AgNCO in P21/m was studied in PET-MAD-S 1.6+D3(BJ) (machine-learned potential) (remark: without LO-TO splitting), where its top optical phonon equals 2213 cm-1. Experiment gives it a highest zone-centre phonon of 2152 cm⁻¹ (powder, FT-IR absorption).
Within DFT-r2SCAN, Hg5Se4Te in R3m (remark: without LO-TO splitting) is found to have a top optical phonon of 173 cm-1.
Within DFT-r2SCAN, orthorhombic caesium lead bromide (+1.6% uniaxial strain along [001]) (remark: without LO-TO splitting) is found to have a top optical phonon of 146 cm-1.
Co3Ag2Cu in C2/m, no. 12 was studied in PET-OMat-S (machine-learned potential) (remark: without LO-TO splitting), where its top optical phonon equals 237 cm-1.
Within DFT-HSE06, Sr2HfO4 in Pbam, no. 55 (-1.5% biaxial strain in the (001) plane) (remark: without LO-TO splitting) is found to have a top optical phonon of 663 cm-1.
Within DFT-HSE06, NiCuAl2 in P4/mmm (remark: without LO-TO splitting) is found to have a top optical phonon of 343 cm-1.
LiCa2PO in P4/mmm was studied in MACE-MPA-0 (machine-learned potential) (remark: without LO-TO splitting), where its top optical phonon equals 524 cm-1.
Within DFT-r2SCAN, CdAl4As4S in R3m, no. 160 (remark: without LO-TO splitting) is found to have a top optical phonon of 457 cm-1.
Within HSE06+D3(BJ), 1T-zirconium(IV) telluride (+4.5% uniaxial strain along [1-100]) (remark: without LO-TO splitting) is found to have a top optical phonon of 233 cm-1.
CsTl2I3 in P-3m1, no. 164 (on the lattice of CsK2I3) was studied in PBEsol0 (remark: without LO-TO splitting), where its top optical phonon equals 80 cm-1.
Within PET-MAD-S 1.6 (machine-learned potential), TiRh5 in Cmmm, no. 65 (remark: without LO-TO splitting) is found to have a top optical phonon of 245 cm-1.
Within DFT-PBEsol, Li3Ti3Ir3SnSi2 in Imm2, no. 44 (remark: without LO-TO splitting) is found to have a top optical phonon of 490 cm-1.
SrLaAg2Pb2 in P-3m1, no. 164 was studied in DFT-HSE06 (remark: without LO-TO splitting), where its top optical phonon equals 133 cm-1.
Within PET-OMat-S (machine-learned potential), BaSn2S3 in C2/c, no. 15 (remark: without LO-TO splitting) is found to have a top optical phonon of 285 cm-1.
Ag2O3 (silver sesquioxide) in Fdd2, no. 43 was studied in DFT-r2SCAN (remark: without LO-TO splitting), where its top optical phonon equals 578 cm-1.
Within SevenNet-0 (machine-learned potential), WPt5 in P-62m, no. 189 (+3% uniaxial strain along [1-100]) (remark: without LO-TO splitting) is found to have a top optical phonon of 126 cm-1.
Ta4AlC2As in P-6m2, no. 187 was studied in MACE-MPA-0 (machine-learned potential) (remark: without LO-TO splitting), where its top optical phonon equals 544 cm-1.
SrRuNiSi2 in I-4m2, no. 119 was studied in PET-OMat-S (machine-learned potential) (remark: without LO-TO splitting), where its top optical phonon equals 389 cm-1.
BaGeAs2O8 in C2/m, no. 12 (-1% biaxial strain in the (001) plane) was studied in DFT-r2SCAN (remark: without LO-TO splitting), where its top optical phonon equals 941 cm-1.
Within HISS, HfAl2Mn3 in P4/mmm, no. 123 (remark: without LO-TO splitting) is found to have a top optical phonon of 276 cm-1.
Within DFT (LDA), CsCl-type KH in Pm-3m (-2.4% biaxial strain in the (001) plane) (remark: without LO-TO splitting) is found to have a top optical phonon of 538 cm-1.
Within vdW-DF2, Cs2AuF in R-3m, no. 166 (remark: without LO-TO splitting) is found to have a top optical phonon of 164 cm-1.
Within DFT (LDA), Ag2ZnSiSe4 in I-4, no. 82 (remark: without LO-TO splitting) is found to have a top optical phonon of 390 cm-1.
Within SevenNet-l3i5 (machine-learned potential), SnGe5 in P3m1, no. 156 (remark: without LO-TO splitting) is found to have a top optical phonon of 226 cm-1.